Calculated properties

compound; symmetry; method; computed band-gap energy [eV]; measured
ordered Bi2Te2.5S0.5; R-3m; HSE06 with spin-orbit coupling; 0.18; -
Ag2InGaS4; I-4; an optimally tuned hybrid with spin-orbit coupling; 2.19; -
Ga2GeSe; I-42d; HSE; 1.20; -
Tl4V2O7; P-3m1; HSE; 3.25; -
HgSn(BO3)2; R-3; r²SCAN+rVV10; 2.39; -
K2In7Bi; P4mm; HSE06 with spin-orbit coupling; 0.00; -
Cu3AsS4; Pmn21; DD-r²SCANH with spin-orbit coupling; 0.56; band gap 1.24 eV
Ba24CrHf5O36; P-1; r²SCANh; 2.01; -